Crystal & Symmetry & Case & Method & Remark & Result & observed \\
\hline
rhombohedral Ga$_2$O$_3$ (gallia) & R$\bar{3}$ & at the lattice parameters of Al$_2$O$_3$ & DFT-PBEsol & - & mean distance to the closest neighbouring atom 1.843 Å; average nearest-neighbor distance at the 6-coordinate Ga site 1.948 Å & - \\
trigonal Ba$_5$Mn$_5$O$_{14}$ & P$\bar{3}$m1 & - & DFT-r2SCAN & - & maximum local spin moment 3.310 μB & - \\
orthorhombic Ba$_2$CaAs$_2$ & Cmc2$_1$ & ε$_{biax}$ = +3.6% in the (001) plane & DFT-PBEsol & - & longest Ca–neighbour distance in the first coordination sphere 3.055 Å; strain along the (001) plane normal -4.153 % & - \\
tetragonal Ba$_2$ZrTiO$_6$ & P4/mmm & - & MACE-MPA-0 (machine-learned potential) & - & formation energy per atom -3.29 eV atom⁻¹ & - \\
monoclinic In$_5$Ga$_3$Te$_3$Se$_5$ & Cm & under uniaxial strain of -1% in the [010] direction & PBE+D3(BJ) & - & longest Te–neighbour distance in the first coordination sphere 2.818 Å; average transverse strain 0.253 % & - \\
KCuMoN2 & P-4m2 & - & DFT-PBE & - & volume 16.8 Å³ per atom & - \\
InGaBi2 & P3m1 & - & DFT (LDA) & - & D(E) averaged from about 0.2 eV below to about 0.2 eV above E$_F$ 0.108 states/eV per atom & - \\
IrCoAl2 & P4/mmm & +1.6% uniaxial strain along [100] & DFT (LDA) & - & D(E) averaged from about 0.2 eV below to about 0.2 eV above E$_F$ 0.371 states/eV per atom; average electron speed at the Fermi level 3.489 10⁵ m/s; maximum local spin moment 0.000 μB & - \\
rhombohedral In$_7$PAs$_5$Sb & R3m & - & GFN1-xTB (tight binding) & without LO-TO splitting & highest phonon wavenumber at q = 0 (without LO–TO splitting) 333 1/cm & - \\
Ti3Ta3C4Si2 & P3m1 & - & DFT-PBEsol & - & cell parameter a 3.093 Å; c-axis lattice parameter 17.68 Å; calculated density 8.960 g/cm^3; mean distance to the closest neighbouring atom 2.229 Å & - \\
trigonal SnPtS$_3$Se & P3m1 & ε$_{biax}$ = +1.6% in the (0001) plane & PBE+D3(BJ) & - & strain along the (0001) plane normal -1.740 % & - \\
orthorhombic SrIn$_2$Al$_2$ & Imm2 & - & DFT-PBEsol & - & calculated density 4.958 g/cm^3; mean distance to the closest neighbouring atom 2.859 Å; cell parameter a 4.636 Å; unit cell dimension b 4.647 Å; c-axis lattice parameter 11.54 Å; average nearest-neighbor distance at the 16-coordinate Sr site 3.622 Å & - \\
trigonal V$_2$W$_2$SSe$_7$ & P3m1 & - & DFT-PBE & - & net magnetic moment μ 0.14 μB per atom & - \\
hexagonal Gd$_2$SSe$_2$ & P$\bar{6}$m2 & - & rSCAN & - & hole effective mass (harmonic mean over directions) 0.267 m0; maximum local spin moment 6.790 μB & - \\
ZrSiC2 & P3m1 & - & PET-OMat-S (machine-learned potential) & - & stiffness matrix element C44 9.55 GPa; ν$_H$ 0.379 & - \\
orthorhombic FeNiB$_2$ & Amm2 & under uniaxial strain of +2% in the [010] direction, other dimensions fixed & DFT-PBEsol & doubtful & strain energy E$_s$ 3.538 meV/atom & - \\
SnGeS$_4$ & - & 2D form, +2% in-plane uniaxial strain perpendicular to the shortest lattice vector & DFT (LDA) & - & E$_{vac}$ − E$_{VBM}$ 6.72 eV & - \\
spinel Y$_2$CdS$_4$ & - & ε$_{biax}$ = +1% in the (001) plane, all other strains zero & DFT-r2SCAN & - & lowest ω$_{opt}$(Γ) (< 0 if imaginary) 62.25 1/cm; direction-averaged optical dielectric constant 5.488; static refractive index n(0) averaged over directions 2.343 & - \\
Mg4SnSiO8 & F-43m & - & MACE-MPA-0 (machine-learned potential) & without LO-TO splitting & highest phonon wavenumber at q = 0 (without LO–TO splitting) 755 1/cm & - \\
orthorhombic PdAuCu$_2$Sn$_2$ & Cmcm & - & DFT-PBE & - & ΔE relative to the I4mm configuration 3.684 meV/atom & - \\
monoclinic In$_2$PAs & Pm & ε$_{biax}$ = +0.5% in the (001) plane & DFT-PBEsol & - & strain energy E$_s$ 0.491 meV/atom; average of the two in-plane principal stresses (tension taken as positive) 0.604 GPa & - \\
tetragonal TiNb$_3$Ru$_4$ & P4/mmm & - & SevenNet-0 (machine-learned potential) & - & stiffness matrix element C44 34.19 GPa; ν$_H$ 0.450; longitudinal wave speed c$_L$ in a polycrystal 5.234 km s⁻¹; isotropic aggregate V$_S$ 1.582 km s⁻¹; θ$_D$^el 213.9 K & - \\
triclinic NaH$_4$N$_3$C$_3$O$_4$ & P$\bar{1}$ & - & HSE06@PBE & - & calculated band gap 6.23 eV & optical gap 5.06 eV (powder, UV/Vis absorption edge) \\
tetragonal TiWRuAl$_2$ & I4mm & under uniaxial strain of -1% in the [100] direction & DFT-PBEsol & doubtful & strain energy E$_s$ 0.266 meV/atom & - \\
hexagonal KYAg$_{10}$ & P6/mmm & under uniaxial strain of -1.6% in the [1$\bar{1}$00] direction & vdW-DF & - & D(E) averaged from about 0.4 eV below to about 0.4 eV above E$_F$ 0.408 states/eV per atom & - \\
orthorhombic TaNbO$_4$ & Cmmm & - & MACE-MPA-0 (machine-learned potential) & without LO-TO splitting & highest phonon wavenumber at q = 0 (without LO–TO splitting) 618 1/cm & - \\
CdPbSe2 & P4mm & at 2 GPa & DFT-PBEsol & - & D(E) averaged from about 0.2 eV below to about 0.2 eV above E$_F$ 0.189 states/eV per atom; average electron speed at the Fermi level 4.761 10⁵ m/s & - \\
trigonal TiAsCl & P3m1 & - & PBE+D3(BJ) & - & formation energy per atom -0.92 eV atom⁻¹ & - \\
rhombohedral Ga$_5$AlN$_6$ & R3 & - & PBE+D3 & - & average electron effective mass 0.19 m0 & - \\
rock-salt niobium(IV) carbide & Fm$\bar{3}$m & - & SevenNet-l3i5 (machine-learned potential) & - & G$_H$ 167.0 GPa; VRH Young's modulus 421.9 GPa; stiffness matrix element C11 652.4 GPa; stiffness matrix element C12 119.2 GPa; stiffness matrix element C44 120.9 GPa; ν$_H$ 0.263 & shear modulus 167 GPa (average shear modulus), Young's modulus 580 GPa, C11 620 GPa (rock salt, single crystal), C12 200 GPa (rock salt, single crystal), C44 150 GPa (rock salt, single crystal), Poisson's ratio 0.21 (fcc) \\
orthorhombic HfZr$_3$O$_8$ & Amm2 & under uniaxial strain of +0.5% in the [100] direction & PET-OMAD-S (machine-learned potential) & - & volume 11.0 Å³ per atom & - \\
tetragonal In$_2$GaP$_3$ & I$\bar{4}$m2 & - & SevenNet-0 (machine-learned potential) & - & volume 24.4 Å³ per atom & - \\